YbCuAs2 (P4/nmm): theory against experiment

Lattice constant a: calculated: r2SCAN meta-GGA 3.893 Å | measured: 3.842 Å (diffraction); 3.841 Å (ZrCuSi2 type, 20 K, neutron powder diffraction)
Volume: calculated: PET-OMat-S (machine-learned potential) 18.25 Å³/atom; DFT (PBEsol) 17.74 Å³/atom; r2SCAN meta-GGA 18.48 Å³/atom | measured: 17.98 Å³/atom (diffraction)
Lattice constant c: calculated: r2SCAN meta-GGA 9.744 Å | measured: 9.743 Å (diffraction)